Computed values

With DFT (PBEsol), we obtain for Co₄NiRh (P3m1, No. 156) (6 GPa) a relative change in volume ΔV/V0 of -2.357 %. With HSE06@PBE, we obtain for Al4TeSe2S (P3m1) (on the lattice of Ga4TeSe2S) a calculated direct gap Eg,dir of 2.004 eV. With LAK, we obtain for AlAs₄GaIn₂ (P3m1, No. 156) a V/N of 26.8 A^3/atom. With HSE06@PBE, we obtain for ordered SnS₀.₅Se₁.₅ (P3m1, No. 156) (biaxially strained by -2.25% in the (0001) plane) a calculated direct gap Eg,dir of 1.512 eV. With MACE-MPA-0 (machine-learned potential), we obtain for B₂La₃N₃Ni₂ (I4/mmm, No. 139) (biaxially strained by -1.2% in the (001) plane) a V/N of 14.1 A^3/atom. In the lab, unstrained B2La3N3Ni2 (I4/mmm) shows a volume of 14.38 Å³/atom (diffraction). With r2SCAN meta-GGA, we obtain for cubic cesium lead bromide a volumetric mass density of 4.584 g/cm3, an average nearest-neighbor distance ⟨dNN⟩ of 3.218 Å, a unit-cell parameter a of 5.944 Å and a ⟨dNN⟩ (Pb site, 6-fold coordination) of 2.972 Å. As measured, it has a = 5.874 Å (perovskite, high-temperature form). As measured, CsPbBr3 (orthorhombic, Pnma) has a density of 4.87 g/cm³ (300 K). With DFT (PBE), we obtain for Cu₂S (copper(I) sulfide) (F4̄3m, No. 216) a volumetric mass density of 5.904 g/cm3, an average nearest-neighbor distance ⟨dNN⟩ of 2.441 Å, a unit-cell parameter a of 5.636 Å and a ⟨dNN⟩ (S site, 4-fold coordination) of 2.441 Å. Experiment gives Cu2S (phase not stated) a density of 5.6 g/cm³ (293 to 298 K). With PET-OMat-S (machine-learned potential), we obtain for CdNiTe₂ (Cm, No. 8) a GH of 7.45 GPa, a Young's modulus (Voigt–Reuss–Hill average) of 21.19 GPa, a highest zone-center phonon frequency of the computed cell of 194.8 cm-1, a Poisson's ratio (Voigt–Reuss–Hill average) of 0.421, a longitudinal sound speed in the polycrystalline material of 2.991 km/s and a transverse elastic wave velocity in the polycrystal of 1.102 km/s.